Calculations on BaSnN₂ (I-42d) with DFT (r2SCAN) yield a volume of 18.5 Å³ per atom.

Experiment gives MnWO4 (P2/c) a volume of 11.58 Å³/atom (diffraction). Calculations on manganese(II) tungstate (F-43m) with DFT (PBE) yield a volume of 27.7 Å³ per atom.

Experimentally, Tl2CdGeTe4 (I-42m) has a volume of 31.08 Å³/atom (175 K, diffraction). Calculations on Tl2CdGeTe4 (I-42m) with r2SCAN+rVV10 yield a volume of 31.6 Å³ per atom.

Calculations on ScHfCo₂ (Fm-3m) with DFT (r2SCAN) yield a volume of 15.6 Å³ per atom.

Calculations on Ni₂PdBr₆ (P2/m) with r2SCAN+rVV10 yield a volume of 24.8 Å³ per atom.

With DFT (r2SCAN), we obtain for Sr₂ZnSb₂ (Pmmn) a volume of 32.2 Å³ per atom.

With DFT (r2SCAN), we obtain for CALYO (C2/m) a volume of 11.2 Å³ per atom.

Calculations on Na3AlAs2 (Ibam) with vdW-DF3-opt2 yield a volume of 23.9 Å³ per atom.

With DFT (r2SCAN), we obtain for La₂Pt₃Sn₃ (P6₃/mcm) (ISPIN = 1) a volume of 25.7 Å³ per atom.

Calculations on vacancy-ordered double perovskite rubidium hafnium chloride with HSEsol yield a volume of 28.8 Å³ per atom.

With r2SCAN+rVV10, we obtain for Rb₂Ba₂V₃F₁₂ (P-3) a volume of 14.6 Å³ per atom.

With r2SCAN+U, we obtain for ZnCrF₄ (P2₁/c) a volume of 12.2 Å³ per atom.

With r2SCAN+rVV10, we obtain for Th3P4-type Nd₃Se₄ a volume of 25.1 Å³ per atom.

Measurements on NaMnO2 (Pmmn) find a volume of 10.84 Å³/atom (diffraction). Calculations on orthorhombic sodium manganese dioxide with r2SCAN+U yield a volume of 10.8 Å³ per atom.

Calculations on Ru₂Cl₃F₅ (C2) with r2SCAN+rVV10 yield a volume of 19.3 Å³ per atom.

Calculations on MnI2 (Fd-3m) with r2SCAN+U yield a volume of 35.3 Å³ per atom.